Computed values

Measurements on CdS (F-43m) find a volume of 24.81 Å³/atom (diffraction). DFT-LDA predicts that zinc-blende CdS has a mean atomic volume of 24.0 Å^3/atom.
Experiment gives unstrained VNi2 (Immm) a volume of 11.57 Å³/atom (diffraction). DFT-LDA predicts that MoPt2-type VNi2 (uniaxial strain ε = +1% along [100]) has a mean atomic volume of 10.7 Å^3/atom.
Experiment gives unstrained WN (P-6m2) a volume of 10.23 Å³/atom (diffraction). AM05 predicts that delta-WN (space group P-6m2) (-2.25% biaxial strain in the (0001) plane) has a mean atomic volume of 9.8 Å^3/atom.
When ZnCO3 (R-3c) is measured, the volume is 9.39 Å³/atom (diffraction). MACE-MPA-0 (machine-learned potential) predicts that smithsonite (ZnCO3) (space group R-3c) has a mean atomic volume of 9.9 Å^3/atom.
PET-OMAD-S (machine-learned potential) predicts that Zn2STe (space group P-4m2) ((110) plane strained biaxially by -2.25%) has a mean atomic volume of 22.9 Å^3/atom.
GGA-PBE predicts that Ga5P3As2 (space group R3m) (-3% uniaxial strain along [1-100]) has a mean atomic volume of 21.6 Å^3/atom.
Measurements on unstrained Cu2NiSn (Fm-3m) find a volume of 13.26 Å³/atom (diffraction). GGA-PBEsol predicts that Cu2NiSn (space group Amm2) (uniaxial strain ε = -2.4% along [010]) has a mean atomic volume of 13.2 Å^3/atom.
GGA-PBEsol gives PbZnSnSe4 (space group I-4) a mean atomic volume of 30.4 Å^3/atom.
GGA-PBEsol predicts that PbAl2ZrO6 (space group P4/mmm) has a mean atomic volume of 10.2 Å^3/atom.
PBE+D2 gives Ti4C3N (space group Pm-3m) (uniaxial strain ε = +1.5% along [001]) a mean atomic volume of 10.0 Å^3/atom.
In the lab, unstrained LiBaB3S6 (Cc) shows a volume of 22.00 Å³/atom (diffraction). GGA-PBE gives LiBaB3S6 (space group Cc) ((001) plane strained biaxially by +1%) a mean atomic volume of 23.4 Å^3/atom.
PBE+U gives SrCr4O9 (space group Pmmn) a mean atomic volume of 11.8 Å^3/atom.